DFT results

1. Mg1 Sn1 Zr6 (No. 187), pH: 0: a Pourbaix diagram (r2SCAN, with tabulated energies of ions and oxides) driving force to decompose in water at pH 0 and 0.34 V 6.19 eV per atom, share of its atoms other than O and H that dissolve or leave as gas at pH 0 and 0.34 V 12 %, volume of the solids with oxygen that it turns into at pH 0 and 0.34 V, over its own 1.4